Within HSE06, alpha-SeSn (shear strain of +2.25% between the [001] and [100] directions) is found to have a theoretical smallest direct gap of 1.145 eV. Measurements on unstrained SeSn (orthorhombic (GeS-type, Pnma)) find a smallest direct gap of 1.07 eV (single crystal, 20 K, photoreflectance).